DFT results

orthorhombic CsHO (No. 62) | HSE06 | lattice constant a: 4.512 Å | b lattice parameter: 4.402 Å | cell length c: 11.71 Å
cubic palladium silver thallium chloride PdAgTl2Cl6 (No. 225), Pb replacing Tl (Pb_Tl), 1 in 8 | r2SCAN | lattice constant a: 10.01 Å | mean dopant-site bond length (CN = 12): 3.374 Å | atomic volume change ΔΩ/Ω_0: 0.065 %
Ti4Pd (I4/mmm), W substituting for Ti (next to 1 Pd and 13 Ti), 1 in 20 | r2SCAN | lattice constant a: 3.144 Å | cell length c: 16.52 Å | mean dopant-site bond length (CN = 14): 2.966 Å | atomic volume change ΔΩ/Ω_0: -0.845 %
rhombohedral yttrium scandium indium nitride Y4Sc3InN8 (No. 160) | r2SCAN | lattice constant a: 3.348 Å | cell length c: 65.07 Å
orthorhombic CaF2 | r2SCAN | lattice constant a: 5.937 Å | b lattice parameter: 3.565 Å | cell length c: 6.996 Å; vs experiment: a = 6.018, b = 3.614, c = 7.023 Å (single crystal, single-crystal X-ray diffraction, on the paper's own axes)
orthorhombic silver tin selenide Ag2SnSe3 (No. 43), Na replacing Ag (Na_Ag) (site 1 of 3), 1 in 8 | PBEsol | lattice constant a: 8.513 Å | b lattice parameter: 26.06 Å | cell length c: 11.80 Å | mean dopant-site bond length (CN = 4): 2.859 Å | atomic volume change ΔΩ/Ω_0: 1.743 %
monoclinic WCl3Br (No. 12), I replacing Br (I_Br), 1 in 6 | rVV10 | lattice constant a: 12.14 Å | b lattice parameter: 6.736 Å | cell length c: 8.042 Å | mean dopant-site bond length (CN = 2): 2.854 Å | atomic volume change ΔΩ/Ω_0: 1.664 %
monoclinic WMoSSe3 (No. 10) | HSE06+D3 | lattice constant a: 5.595 Å | b lattice parameter: 3.232 Å | cell length c: 12.99 Å | crystallographic density D_x: 7.759 g/cc | average nearest-neighbor distance: 2.448 Å | ∠(a, c) of the conventional cell: 90.44 °
trigonal Mo2Se3Te (No. 156), Zr replacing Mo (Zr_Mo) (next to 3 Se and 3 Te), 1 in 8 | rev-vdW-DF2 | lattice constant a: 3.394 Å | cell length c: 13.24 Å | mean dopant-site bond length (CN = 6): 2.733 Å | atomic volume change ΔΩ/Ω_0: 1.805 %
ZrRh2, (100) film, about 11 Å thick | PBEsol | lattice constant a: 4.044 Å | b lattice parameter: 8.419 Å | average nearest-neighbor distance: 2.645 Å | vertical distance between the top and bottom atoms: 9.753 Å
cubic double perovskite Sr2AlTaO6, Ga replacing Al (Ga_Al), 1 in 4 | r2SCAN | lattice constant a: 7.814 Å | mean dopant-site bond length (CN = 6): 1.951 Å | atomic volume change ΔΩ/Ω_0: 1.056 %
rhombohedral chromium cobalt gallium oxide Cr2CoGaO6 (No. 146), Ni replacing Co (Ni_Co), 14.3% Ni | PBEsol | lattice constant a: 4.916 Å | cell length c: 13.34 Å | mean dopant-site bond length (CN = 6): 2.003 Å | atomic volume change ΔΩ/Ω_0: 0.277 %
tetragonal intermetallic VPt7 (No. 139) | r2SCAN | lattice constant a: 3.908 Å | cell length c: 15.73 Å | crystallographic density D_x: 19.58 g/cc | average nearest-neighbor distance: 2.729 Å | smallest interatomic separation: 2.716 Å
monoclinic cadmium mercury telluride Cd2HgTe3 (No. 5) | PBEsol | lattice constant a: 7.864 Å | b lattice parameter: 4.489 Å | cell length c: 10.28 Å | ∠(a, c) of the conventional cell: 93.19 °
trigonal vanadium platinum selenide VPt2Se6 (No. 162), In replacing Pt (In_Pt), 25% In | rVV10 | lattice constant a: 6.564 Å | cell length c: 5.430 Å | mean dopant-site bond length (CN = 6): 2.805 Å | atomic volume change ΔΩ/Ω_0: 3.020 %
Fe2P2O7 (P21/c) | r2SCAN | lattice constant a: 4.508 Å | b lattice parameter: 9.902 Å | cell length c: 5.485 Å
AlB2-type ScB2 (No. 191), P replacing B (P_B), 1 in 16 | r2SCAN | lattice constant a: 3.162 Å | cell length c: 3.572 Å | mean dopant-site bond length (CN = 3): 1.944 Å | atomic volume change ΔΩ/Ω_0: 2.562 %
orthorhombic rubidium zinc sulfide Rb2Zn3S4 (No. 72) | r2SCAN | lattice constant a: 5.745 Å | b lattice parameter: 11.11 Å | cell length c: 13.54 Å
rhombohedral rubidium lithium bismuth chloride RbLi2BiCl6 (No. 148) | PBEsol | lattice constant a: 6.568 Å | cell length c: 23.52 Å | crystallographic density D_x: 2.953 g/cc | average nearest-neighbor distance: 2.628 Å | smallest interatomic separation: 2.538 Å
orthorhombic zinc tantalum oxide ZnTa2O6 (No. 44), Cl replacing O (Cl_O) (site 2 of 3), 1 in 24 | r2SCAN | lattice constant a: 5.619 Å | b lattice parameter: 7.645 Å | cell length c: 5.123 Å | mean dopant-site bond length (CN = 2): 2.481 Å | atomic volume change ΔΩ/Ω_0: 1.470 %
SrCaRh2Ge2 (P4mm), Pb substituting for Ge (site 2 of 2), 12.5% Pb | r2SCAN | lattice constant a: 4.252 Å | cell length c: 7.349 Å | mean dopant-site bond length (CN = 4): 2.758 Å | atomic volume change ΔΩ/Ω_0: 1.664 %
Cu3PSe4 (Pmn21), C substituting for P, 1 in 4 | r2SCAN | lattice constant a: 7.574 Å | b lattice parameter: 6.611 Å | cell length c: 6.332 Å | mean dopant-site bond length (CN = 4): 2.033 Å | atomic volume change ΔΩ/Ω_0: -2.870 %
B2 RuAl (No. 221), As replacing Ru (As_Ru), 1 in 16 | r2SCAN | lattice constant a: 2.992 Å | mean dopant-site bond length (CN = 8): 2.728 Å | atomic volume change ΔΩ/Ω_0: 0.976 %
monoclinic UCu2P2O10 (No. 12) | PBEsol | lattice constant a: 14.12 Å | b lattice parameter: 5.775 Å | cell length c: 5.040 Å; vs experiment: a = 14.04, b = 5.76, c = 5.028 Å (on the paper's own axes)
orthorhombic intermetallic Fe6Pt5Ni (No. 71) | PBEsol | lattice constant a: 3.744 Å | b lattice parameter: 7.418 Å | cell length c: 11.24 Å
orthorhombic Al6PAs5 (No. 21), Si replacing Al (Si_Al) (next to 3 As and 1 P), 1 in 12 | r2SCAN | lattice constant a: 5.667 Å | b lattice parameter: 16.71 Å | cell length c: 5.661 Å | mean dopant-site bond length (CN = 4): 2.397 Å | atomic volume change ΔΩ/Ω_0: -0.623 %
Zn2Sn2NAs3 (C2), Hg substituting for Zn, 1 in 8 | r2SCAN | lattice constant a: 12.39 Å | b lattice parameter: 5.663 Å | cell length c: 5.613 Å | ⟨d_NN⟩ at the dopant site: 2.324 Å | atomic volume change ΔΩ/Ω_0: 1.700 %
hexagonal intermetallic Zr6GaBi2 (No. 189) | r2SCAN | lattice constant a: 7.711 Å | cell length c: 3.993 Å
CsCl-type RhIn, Fe replacing In (Fe_In), 1 in 16 | r2SCAN | lattice constant a: 3.192 Å | mean dopant-site bond length (CN = 8): 2.721 Å | atomic volume change ΔΩ/Ω_0: -1.159 %
TiMoNi2Al4 (Pmm2), Mn substituting for Mo, 1 in 4 | r2SCAN | lattice constant a: 2.843 Å | b lattice parameter: 4.320 Å | cell length c: 8.954 Å | mean dopant-site bond length (CN = 12): 2.755 Å | atomic volume change ΔΩ/Ω_0: -0.397 %
tetragonal SnGe4SiN8 (No. 82), In replacing Ge (In_Ge), 1 in 8 | r2SCAN | lattice constant a: 6.951 Å | cell length c: 6.931 Å | mean dopant-site bond length (CN = 4): 2.103 Å | atomic volume change ΔΩ/Ω_0: 3.175 %
orthorhombic Mg2InSbN4 (No. 31), Ge replacing Sb (Ge_Sb), 1 in 4 | r2SCAN | lattice constant a: 6.772 Å | b lattice parameter: 5.939 Å | cell length c: 5.457 Å | mean dopant-site bond length (CN = 4): 1.875 Å | atomic volume change ΔΩ/Ω_0: -1.469 %